DFT results

| Formula | Symmetry | System | Method | Remark | Result | lab value |
|---|---|---|---|---|---|---|
| CaLa2Pd | Pnma | - | PET-OMAD-S (machine-learned potential) | without LO-TO splitting | highest optical phonon frequency at Γ 169 cm^-1 | - |
| Ti3IrCo2 intermetallic | P4/mmm | neutral C_i defect, calculated in a cell of 24 atoms | GGA-PBEsol | - | maximum change in position of a host atom 0.352 Å | - |
| SrNbO3 (strontium niobium oxide) | R-3c | neutral V_Nb defect, calculated in a cell of 40 atoms | HSE | doubtful | average DOS within approximately ±0.4 eV of the Fermi level 0.104 states/eV per atom | - |
| WCl4 | C2/m | - | r2SCAN+rVV10 | - | lattice parameter a 11.73 Å; lattice parameter b 6.435 Å; c-axis lattice parameter 8.112 Å | a = 11.782, b = 6.475, c = 8.062 Å (single crystal, single-crystal X-ray diffraction, on the paper's own axes) |
| ScRh4 intermetallic | I4/m | (110) slab, 12.9 Å thick | HSE | doubtful: it includes the strain energy of another functional's geometry | E_surf 2.6 J/m² | - |
| Cu2SiSe2S | Cmc21 | - | r²SCAN | - | harmonic mean of the directional hole effective masses 0.676 m₀; mixing energy relative to Cu2SiS3 and Cu2SiSe3 in the Cmc21 structure 14.2 meV per atom | - |
| SrMoF6 | Fm-3m | neutral Sr vacancy, 32-atom cell | r²SCAN | - | degree of spin polarisation around E_F 99.71 %; net spin magnetization integrated over the cell 6 μB; largest on-site spin moment 1.392 μB | - |
| AgSn2Bi intermetallic | Cmcm | - | r²SCAN | - | lowest zone-center optical phonon frequency (negative if imaginary) 17.56 cm^-1 | - |